{"formula": "Ag-Au compound Ag3Au5", "sg": "I4/mmm, No. 139", "case": "(110)-plane biaxial strain: +1%", "xc": "DFT (PBE)", "remark": "doubtful: the k-mesh, or the interpolation on it, may be too coarse", "N(E) within ~0.2 eV of EF [states/eV per atom]": 0.276}
{"formula": "MgZnO2 (magnesium zinc oxide)", "sg": "P3m1, No. 156", "case": "at p = 5 GPa", "xc": "DFT (PBEsol)", "static εr": 7.2}
{"formula": "Sn3S2Se4", "sg": "P3m1", "xc": "r2SCAN+D3(BJ)", "volume [Å3/atom]": 25.2}
{"formula": "LuScO3 (lutetium scandium oxide)", "sg": "P3m1, No. 156", "case": "keeping the GdScO3 lattice", "xc": "r2SCAN+rVV10", "theoretical direct gap Eg,dir [eV]": 4.238}
{"formula": "CsCl-type CoFe", "case": "at p = 7.5 GPa", "xc": "EAM (force field)", "volume [Å3/atom]": 11.0, "measured": "CoFe (Pm-3m) at ambient pressure: volume = 11.66 Å³/atom (diffraction)"}
{"formula": "orthorhombic CrO3Y", "case": "ferromagnetic (110) planes stacked antiferromagnetically", "xc": "AM05", "max. atomic spin moment ms [μ_B]": 2.516, "measured": "CrO3Y (orthorhombic perovskite, Pnma): ordered moment = 2.45 μB (for Cr, 12 K, neutron powder diffraction)"}
{"formula": "Cu-Al compound Cu7Al", "sg": "R-3m, No. 166", "case": "(11-20)-plane biaxial strain: -1.6%", "xc": "EAM (force field)", "volume [Å3/atom]": 12.0}
{"formula": "GeS4Si", "sg": "I-4, No. 82", "case": "-1.5% [001] uniaxial strain", "xc": "DFT (PBE)", "unit-cell edge length a [Å]": 5.760, "c [Å]": 8.771, "ρ_calc [g cm⁻³]": 2.613, "⟨dNN⟩ [Å]": 2.169, "shortest Si–neighbor distance in the first coordination shell [Å]": 2.150, "longest center-to-vertex distance in the Si coordination polyhedron [Å]": 2.150}
{"formula": "rhombohedral BiAlO3", "sg": "R3c", "case": "-2.4% uniaxial strain along [0001]", "xc": "PET-MAD-S 1.6 (machine-learned potential)", "volume [Å3/atom]": 10.9}
{"formula": "CdMgTe2 (cadmium magnesium telluride)", "sg": "P3m1, No. 156", "case": "(0001)-plane biaxial strain: +1.6%", "xc": "DFT (PBEsol)", "remark": "without LO-TO splitting", "highest optical phonon frequency at Γ [cm^-1]": 238}
{"formula": "PtNiTe2 (platinum nickel telluride)", "sg": "R3m, No. 160", "case": "(0001)-plane biaxial strain: -1.6%", "xc": "DFT (PBEsol)", "volume [Å3/atom]": 20.5}
{"formula": "spinel Lu2MgS4", "case": "initialized in the I41/amd phase", "xc": "DFT (PBEsol)", "volume [Å3/atom]": 22.9, "measured": "volume = 23.44 Å³/atom (diffraction)"}
{"formula": "SnSe (tin selenide)", "case": "2D sheet", "xc": "revPBE", "ionisation energy [eV]": 4.40}
{"formula": "infinite-layer CaCoO2", "sg": "P4/mmm, No. 123", "xc": "DFT (PBE)", "magnetic moment [μ_B/atom]": 0.51}
{"formula": "CrFeCN", "sg": "P3m1", "case": "-2.4% biaxial strain in the (0001) plane, other dimensions held", "xc": "DFT (PBE)", "N(E) within ~0.2 eV of EF [states/eV per atom]": 0.663, "average Fermi velocity [10⁵ m/s]": 2.389, "spin polarisation in the vicinity of the Fermi level [%]": -24.48, "max. atomic spin moment ms [μ_B]": 1.123, "E_strained − E_unstrained [meV per atom]": 21.20, "average in-plane stress (tensile positive) [GPa]": -14.63}
{"formula": "MoSe2 (molybdenum selenide)", "case": "2D sheet", "xc": "DFT (PBEsol)", "in-plane ⟨Y2D⟩ [N/m]": 114.2}
{"formula": "Al2PAs", "sg": "R3m", "case": "-1.5% uniaxial strain along [1-100], other dimensions held", "xc": "DFT (PBEsol)", "remark": "without LO-TO splitting", "highest optical phonon frequency at Γ [cm^-1]": 423}
{"formula": "InGaS2", "sg": "P-6m2", "xc": "PBE+D3", "lowest zone-center optical phonon frequency (negative if imaginary) [cm^-1]": 46.79}
{"formula": "Au6SnSb (gold tin antimonide)", "sg": "Pmm2, No. 25", "xc": "DFT (PBE)", "N(E) within ~0.2 eV of EF [states/eV per atom]": 0.324}
{"formula": "Mg4OsN4 (magnesium osmium nitride)", "sg": "P-43m, No. 215", "xc": "DFT (PBE)", "remark": "doubtful: it includes the strain energy of another functional's geometry", "formation energy from the elements [eV atom⁻¹]": 0.15}
{"formula": "Y2MnFeO6", "sg": "P21/c", "xc": "DFT (r2SCAN)", "magnetic moment [μ_B/atom]": 0.10}
{"formula": "rocksalt NZr", "case": "+1% [110] uniaxial strain", "xc": "PET-OMAD-S (machine-learned potential)", "E_strained − E_unstrained [meV per atom]": 1.030, "uniaxial stress (+ tensile, − compressive) [GPa]": 2.803}
{"formula": "LiInO2", "sg": "R-3m", "xc": "DFT (LDA)", "electron effective mass [mₑ]": 0.34}
{"formula": "ReS2Se2W", "sg": "Pm, No. 6", "xc": "r2SCAN+D3(BJ)", "ρ_calc [g cm⁻³]": 8.570, "⟨dNN⟩ [Å]": 2.424, "unit-cell edge length a [Å]": 5.632, "b [Å]": 3.207, "c [Å]": 12.71, "β angle of the conventional unit cell [deg]": 90.13}
{"formula": "Cu2GaInO4 (copper gallium indium oxide)", "sg": "P-3m1, No. 164", "xc": "DFT (LDA)", "theoretical direct gap Eg,dir [eV]": 0.971}
{"formula": "CGe3", "sg": "P-4m2, No. 115", "case": "(110)-plane biaxial strain: -2.4%", "xc": "DFT (PBEsol)", "volume [Å3/atom]": 16.4}
{"formula": "Ge2Si2Sn", "sg": "R3m, No. 160", "case": "(0001)-plane biaxial strain: -2.4%", "xc": "DFT (PBE)", "ε⊥ (normal to the (0001) plane) [%]": 1.581}
{"formula": "1T-Li2MnO2", "xc": "DFT (LDA)", "max. atomic spin moment ms [μ_B]": 4.286}
{"formula": "Th-Co compound ThCo3", "sg": "R-3m, No. 166", "case": "(0001)-plane biaxial strain: +1%", "xc": "DFT (PBEsol)", "ε⊥ (normal to the (0001) plane) [%]": -0.881}
{"formula": "HfSSe", "sg": "R3m, No. 160", "case": "-2.4% [1-100] uniaxial strain", "xc": "r2SCAN+D3(BJ)", "E_strained − E_unstrained [meV per atom]": 5.674, "uniaxial stress (+ tensile, − compressive) [GPa]": -3.103}
{"formula": "AlNO4", "sg": "I-4, No. 82", "xc": "PBE0@PBE", "theoretical direct gap Eg,dir [eV]": 9.132}
{"formula": "VRu2IrO8 (vanadium ruthenium iridium oxide)", "sg": "Cmm2, No. 35", "xc": "DFT (LDA)", "ρ_calc [g cm⁻³]": 7.912, "⟨dNN⟩ [Å]": 1.899, "unit-cell edge length a [Å]": 6.321, "b [Å]": 6.379, "c [Å]": 5.968, "mean V-site bond distance (CN = 6) [Å]": 1.894}